DFT results

| Compound | Symmetry | experiment | Functional | ΔEf [eV/atom] |
|---|---|---|---|---|
| MgCu2-type Mo₂Hf | - | formation enthalpy -19.2 kJ/mol (powder, high-temperature direct synthesis calorimetry) | OFR2 | -0.2 |
| RbH2PO4 | I-42d | formation enthalpy -1562.9 kJ/mol (298 K) | optB88-vdW | -1.9 |
| HgYCsSe₃ | Cmcm | - | HSE06+D3 | -1.5 |
| cubic antiperovskite Ni₃MgC | - | - | RPBE | -0.1 |